Calculated properties

According to SOGGA, the (001) surface of Mg2La8In (space group C2/m) (15.2 Å film) has a WF of 3.00 eV.
At the r²SCAN level, a neutral Zn-on-In antisite in Rh2ZnIn2 (space group P4/mbm) (30-atom cell, from the pure elements) shows a defect formation energy of 0.27 eV.
According to BEEF-vdW, InGa$_{3}$P$_{4}$ (space group Pm-3m) has a V/N of 18.5 Å³ per atom.
At the GGA-PBEsol level, a (110)-oriented surface of TiMnRuSn (space group F-43m) (film thickness 8.7 Å) shows a calculated E$_{g}$ of 0.00 eV.
At the r²SCAN level, a Ca-for-Mg substitution (next to 4 Pt and 4 Rh) in Mg$_{3}$RhPt$_{2}$ (space group P-3m1) (site fraction 1/24) shows an electronic density of states near the Fermi level (within about 0.4 eV) of 0.237 states/eV per atom.
At the MS-B86bl level, a (11-20)-oriented surface of MnPtGe (space group P-6m2) (film thickness 4.2 Å) (remark: doubtful: it includes the strain energy of another functional's geometry) shows a specific surface energy of 1.26 J m-2.
At the DFT-LDA level, a neutral O-site vacancy (next to 3 Mg and 3 Ni) in Mg$_{2}$NiO$_{3}$ (space group P-3m1) (54 atoms/cell) shows a total spin moment m$_{s}$ of the cell of 16 μB and a largest local magnetic moment (spin contribution) of 1.500 μB.
According to vdW-DF-C09, HfZrRe$_{4}$ (space group P6$_{3}$mc) has an electronic density of states near the Fermi level (within about 0.4 eV) of 0.905 states/eV per atom.
At the vdW-DF2 level, Ba$_{2}$FeBiO$_{6}$ (space group I4/mmm) (remark: not the ground state) shows an electronic density of states near the Fermi level (within about 0.4 eV) of 0.308 states/eV per atom, a near-E$_{F}$ spin polarization of -80.96 % and a largest local magnetic moment (spin contribution) of 2.424 μB.
According to GGA-PBEsol, a (10-10)-oriented surface of SrIrRh$_{2}$Ga$_{4}$ (space group R-3m) (film thickness 6.1 Å) has a specific surface energy of 1.57 J m-2.
According to GGA-PBEsol, a neutral Ge vacancy (site 9 of 10) in SnGe5 (space group P1) (36-atom cell) has an electronic density of states near the Fermi level (within about 0.4 eV) of 0.201 states/eV per atom.
At the GGA-PBEsol level, HfTiNbSn (space group P4mm) (remark: without LO-TO splitting) shows an ω$_{max}$(Γ) of 247 cm⁻¹.
According to r²SCAN, a Fe-for-Ni substitution in MnNiSn (space group F-43m) (site fraction 1/8) has an electronic density of states near the Fermi level (within about 0.4 eV) of 0.576 states/eV per atom, a near-E$_{F}$ spin polarization of -10.18 %, a total spin moment m$_{s}$ of the cell of 30.82 μB and a largest local magnetic moment (spin contribution) of 3.792 μB.
According to B1WC, Sn substituting for Te in MgTe (space group F-43m) (1 in 27) (remark: doubtful: the run may have ended in a false, metastable or unconverged electronic or spin state) has a calculated largest energy gap near the Fermi level of 1.013 eV. Experimentally, undoped MgTe (F-43m) has a band gap of 3.5 eV (quoted in the Experimental column of Table 1).
According to r2SCAN+D3(BJ), a neutral Se-on-Pt antisite (next to 3 Se and 3 Te) in PtSeTe (space group P-3m1) (36 atoms/cell) has an electronic density of states near the Fermi level (within about 0.4 eV) of 0.324 states/eV per atom.
At the rev-vdW-DF2 level, GaB$_{2}$N$_{3}$ (space group Amm2) shows a directional harmonic mean hole mass ⟨1/m$_{h}$*⟩⁻¹ of 2.013 m0.